First-principles data

When LiPbTiH₆ [#216] (+1% biaxial strain in the (001) plane) is calculated with GGA-PBE, the density of states within about 0.2 eV of the Fermi level is 0.420 states/eV per atom, the largest spin moment on one atom is 0.241 μB, the energy relative to the unstrained cell is 0.521 meV/atom and the mean in-plane stress, positive in tension is 0.680 GPa.
We ran GGA-PBEsol on TiCoSi [#189] (+1.5% uniaxial strain along [0001], other dimensions held) and found that its density of states within about 0.2 eV of the Fermi level is 0.697 states/eV per atom, its energy relative to the unstrained cell is 2.051 meV/atom and its uniaxial stress, positive in tension is 4.605 GPa.
When B1 ZrN is calculated with r²SCAN, the density of states within about 0.2 eV of the Fermi level is 0.324 states/eV per atom, the mean Fermi velocity is 10.47 10⁵ m/s, the shear modulus (Hill average) is 160.8 GPa, the Young's modulus (Hill average) is 401.0 GPa, the elastic constant C11 is 562.0 GPa and the elastic constant C12 is 114.5 GPa. As measured, ZrN (Fm-3m) has a shear modulus of 160 GPa, a Young's modulus of 510 GPa (fcc), a C11 of 471 GPa (295 K, neutron scattering) and a C12 of 88 GPa (rock salt).
When NbWCN [#25] is calculated with GGA-PBEsol, the density of states within about 0.2 eV of the Fermi level is 0.116 states/eV per atom.